DFT results

compound & space group & experiment & functional & remark & result \\
\hline
diboron trioxide (B$_{2}$O$_{3}$) & Fdd2, no. 43 & B2O3 (amorphous): optical gap 7.2 eV (UV absorption edge) & hybrid DFT (HSE06) & - & calculated E$_{gap}$ 7.5 eV \\
Rb$_{2}$Mn$_{2}$Te$_{3}$O$_{9}$ & R3m, no. 160 & - & r2SCAN+U & - & cell volume per atom 18 Å³ per atom \\
LiNaGeS$_{3}$ & Cc, no. 9 & - & r2SCAN+rVV10 & - & density 2.47 g/cc; atomization energy per atom 3.67 eV atom⁻¹ \\
InPtLu & Pnma, no. 62 & - & DFT (r2SCAN) & - & density 12.81 g/cc; decomposition energy (negative if stable) 27 meV per atom; atomization energy per atom 5.19 eV atom⁻¹; electronic DOS g(E$_{F}$) 0.44 per eV per atom \\
Rb2CuBr2Cl2 & Cmce & volume 30.52 Å³/atom (diffraction) & r2SCAN+rVV10 & - & cell volume per atom 29 Å³ per atom \\
V$_{2}$Nb$_{2}$O$_{7}$F$_{5}$ & P1, no. 1 & - & PBE+U & the magnetic order is undecided & largest atomic magnetic moment 0.70 μ_B; μ_0M_s 0.05 T; energetic preference for ferromagnetism over the lowest-lying alternative ordering 0.0 meV per magnetic atom \\
Ti$_{2}$PbCaO$_{6}$ & R3, no. 146 & - & DFT (r2SCAN) & - & calculated E$_{gap}$ 2.7 eV \\
Ta$_{3}$C$_{2}$ & R-3m, no. 166 & - & DFT (PBE) & - & magnetic moment 0.0 μB/atom \\